## In2TeSe (R3m)
DD-r²SCANH with spin-orbit coupling results
calculated band gap: 1.10 eV

## Ti2BN (No. 63)
hybrid DFT (HSE06) results
calculated band gap: 0.00 eV

## Sr5Ti2N6 (strontium titanium nitride) (No. 15)
HSE06+D3 results
calculated band gap: 2.83 eV

## Ba3Ga2As4 (barium gallium arsenide) (No. 62)
HSEsol results
calculated band gap: 1.08 eV

## HfSnO4 (hafnium tin oxide) (No. 65)
TASK results
calculated band gap: 3.90 eV

## A-type La2O3
DD-r²SCANH with spin-orbit coupling results
calculated band gap: 6.04 eV
experiment: band gap = 6.0 eV (approximate)

## AgBSe2 (No. 9)
hybrid DFT (HSE06) results
calculated band gap: 2.49 eV

## BaAl2Te4 (barium aluminum telluride) (No. 125)
G0W0 with spin-orbit coupling results
calculated band gap: 2.63 eV

## Li2ZnGeTe4 (No. 82)
HSE06+D3 results
calculated band gap: 1.66 eV

## Ag2BeSnSe4 (silver beryllium tin selenide) (No. 121)
hybrid DFT (HSE06) results
calculated band gap: 0.77 eV

## Cd3Zn2TeSe4 (No. 5)
TASK results
calculated band gap: 2.16 eV

## Na2HgSnS4 (sodium mercury tin sulfide) (No. 82)
hybrid DFT (HSE06) results
calculated band gap: 2.63 eV

## Mn5O8 (manganese oxide) (No. 12)
hybrid DFT (HSE06) results
calculated band gap: 2.26 eV

## sigma-Ni2P2O7 (P21/c)
r²SCAN+U results
calculated band gap: 4.20 eV

## ThP2S6 (No. 84)
hybrid DFT (HSE06) results
calculated band gap: 3.50 eV

## distorted inverse trirutile Mn2TeO6
hybrid DFT (HSE06) results
calculated band gap: 1.59 eV

## CdGeTeO6 (No. 149)
DFT (r2SCAN) results
calculated band gap: 2.71 eV

## Cs2AgNdBr6 (cesium silver neodymium bromide) (No. 225)
hybrid DFT (HSE06) results
remark: 4f levels left out
calculated band gap: 4.61 eV

## LiMgVO4 (lithium magnesium vanadium oxide) (No. 63)
hybrid DFT (HSE06) results
calculated band gap: 5.04 eV
experiment: band gap = 3.43 eV (powder, UV-Vis diffuse reflectance)

## Tl2ZnSnS4 (thallium zinc tin sulfide) (No. 121)
hybrid DFT (HSE06) results
calculated band gap: 1.27 eV

## Ca5Ga2As6 (calcium gallium arsenide) (No. 55)
an optimally tuned hybrid with spin-orbit coupling results
calculated band gap: 0.80 eV

## roquesite (CuInS2)
DD-r²SCANH with spin-orbit coupling results
calculated band gap: 1.05 eV
experiment: band gap = 1.5 eV (tetragonal, direct)

## alumotantite (AlTaO4)
DD-RSH-CAM with spin-orbit coupling results
calculated band gap: 6.16 eV

## K2VTe3O12 (No. 166)
hybrid DFT (HSE06) results
calculated band gap: 2.42 eV

## RbPt2S3 (rubidium platinum sulfide) (No. 166)
hybrid DFT (HSE06) results
calculated band gap: 2.25 eV

## RbCrSnS4 (Pm)
hybrid DFT (HSE06) results
calculated band gap: 2.03 eV

## Be2Sn2AsP3 (No. 5)
hybrid DFT (HSE06) results
calculated band gap: 1.45 eV

## Cu2InAlO4 (P-3m1)
hybrid DFT (HSE06) results
calculated band gap: 2.16 eV

## Mg3TeSe2 (Cc)
an optimally tuned hybrid with spin-orbit coupling results
calculated band gap: 4.10 eV

## chalcopyrite ZnSiAs2 (I-42d)
hybrid DFT (HSE06) results
calculated band gap: 1.75 eV
experiment: band gap = 1.7 eV

## CuBe2GaSe4 (copper beryllium gallium selenide) (No. 82)
r²SCAN+rVV10 results
calculated band gap: 1.77 eV

## chalcopyrite CdSiAs2 (I-42d)
an optimally tuned hybrid with spin-orbit coupling results
calculated band gap: 1.50 eV
experiment: band gap = 1.6 eV